{"compound": "ScRhInAl4", "space_group": "P4/mmm", "method": "PET-OMat-S (machine-learned potential)", "volume [Å³ per atom]": 18.1}
{"compound": "HfWSiGe", "space_group": "P2_1/m, no. 11", "method": "DFT-PBEsol", "volume [Å³ per atom]": 16.0}
{"compound": "NbZr3Se6Te2", "space_group": "P3m1, no. 156", "method": "r²SCAN+D3(BJ)", "volume [Å³ per atom]": 25.9}
{"compound": "Ru2CoAl4", "space_group": "P4/mmm, no. 123", "method": "WC", "volume [Å³ per atom]": 14.2}
{"compound": "W2CrSe4Te2", "space_group": "P3m1", "system": "+1.5% biaxial strain in the (0001) plane", "method": "r²SCAN+rVV10", "volume [Å³ per atom]": 23.0}
{"compound": "TaPd7", "space_group": "I4/mmm, no. 139", "system": "+3% biaxial strain in the (110) plane", "method": "GFN1-xTB (tight binding)", "volume [Å³ per atom]": 15.7}
{"compound": "LaCo2Ga2", "space_group": "P4/nmm, no. 129", "method": "DFT-r2SCAN", "volume [Å³ per atom]": 17.0}
{"compound": "FeNiCu2", "space_group": "I-4m2, no. 119", "method": "DFT-PBEsol", "volume [Å³ per atom]": 11.1}
{"compound": "BAl3N2As2", "space_group": "Cmm2, no. 35", "method": "vdW-DF-cx", "volume [Å³ per atom]": 14.1}
{"compound": "MgZn2SeTe2", "space_group": "P3m1, no. 156", "method": "DFT-PBEsol", "volume [Å³ per atom]": 27.6}
{"compound": "MgPb4SSe4", "space_group": "I4/m, no. 87", "system": "-0.5% biaxial strain in the (001) plane", "method": "PET-OMAD-S (machine-learned potential)", "volume [Å³ per atom]": 26.2}
{"compound": "FeF4 (iron(IV) fluoride)", "space_group": "I-42m, no. 121", "method": "r²SCAN+D3(BJ)", "remark": "doubtful: two programs disagree under rVV10", "volume [Å³ per atom]": 12.8}
{"compound": "InAlSb2", "space_group": "P3m1", "method": "DFT-PBEsol", "volume [Å³ per atom]": 31.8}
{"compound": "La2C2As4ClF", "space_group": "Pm, no. 6", "method": "PET-OMat-S (machine-learned potential)", "volume [Å³ per atom]": 25.7}
{"compound": "Kr (krypton)", "space_group": "Im-3m, no. 229", "system": "at 1 GPa", "method": "rVV10", "volume [Å³ per atom]": 37.8}
{"compound": "MoRh2Co", "space_group": "Cmcm, no. 63", "method": "DFT-PBEsol", "volume [Å³ per atom]": 13.0}
{"compound": "orthorhombic CV2", "method": "MACE-MPA-0 (machine-learned potential)", "volume [Å³ per atom]": 10.9, "measured": "volume = 10.99 Å³/atom (diffraction)"}
{"compound": "Ca2Cu6P5", "space_group": "I4/mmm, no. 139", "system": "-2.4% biaxial strain in the (001) plane", "method": "CHGNet 0.3.0 (machine-learned potential)", "volume [Å³ per atom]": 15.0}
{"compound": "CsKCa2Bi2", "space_group": "P4mm, no. 99", "method": "DFT-PBEsol", "volume [Å³ per atom]": 42.0}
{"compound": "Hf4SnS3Se7", "space_group": "P3m1", "system": "-0.8% uniaxial strain along [1-100]", "method": "r²SCAN+D3(BJ)", "volume [Å³ per atom]": 24.3}
{"compound": "beta-CuCNS", "space_group": "R3m, no. 160", "method": "mBEEF", "volume [Å³ per atom]": 17.3, "measured": "CuCNS (Pbca): volume = 16.53 Å³/atom (diffraction)"}
{"compound": "Ba2SrSn2O7", "space_group": "I4/mmm, no. 139", "method": "rigid-ion Morse (force field)", "volume [Å³ per atom]": 15.1}
{"compound": "Cu4Al3", "space_group": "C2/m", "method": "EAM (force field)", "volume [Å³ per atom]": 12.8}
{"compound": "Al2PAs", "space_group": "P4/mmm", "method": "DFT-r2SCAN", "volume [Å³ per atom]": 17.1}
{"compound": "NiInSn", "space_group": "F-43m, no. 216", "method": "LAK", "volume [Å³ per atom]": 20.8}
{"compound": "PdCuAuIn", "space_group": "Pmmm, no. 47", "method": "rev-vdW-DF2", "volume [Å³ per atom]": 16.2}
{"compound": "cubic perovskite strontium ferrate(IV)", "space_group": "Pm-3m, no. 221", "method": "DFT-HSE06", "volume [Å³ per atom]": 11.3}
{"compound": "C54 RuAl2", "system": "+2.4% uniaxial strain along [010]", "method": "DFT-PBEsol", "volume [Å³ per atom]": 13.9}
{"compound": "9R-barium ruthenium trioxide", "space_group": "R-3m, no. 166", "system": "+2% biaxial strain in the (0001) plane", "method": "DFT-r2SCAN", "volume [Å³ per atom]": 14.1, "measured": "unstrained BaRuO3 (R-3m): volume = 13.78 Å³/atom (diffraction)"}
{"compound": "Co3Ga2SnGe", "space_group": "C2/c, no. 15", "system": "no spin", "method": "DFT-r2SCAN", "volume [Å³ per atom]": 13.8}
{"compound": "Sn3GeSi2", "space_group": "C222, no. 21", "method": "PET-OMat-S (machine-learned potential)", "volume [Å³ per atom]": 28.7}
{"compound": "Zr3Ti2Si3", "space_group": "Cmcm, no. 63", "system": "+1% biaxial strain in the (100) plane", "method": "DFT-PBEsol", "volume [Å³ per atom]": 17.6}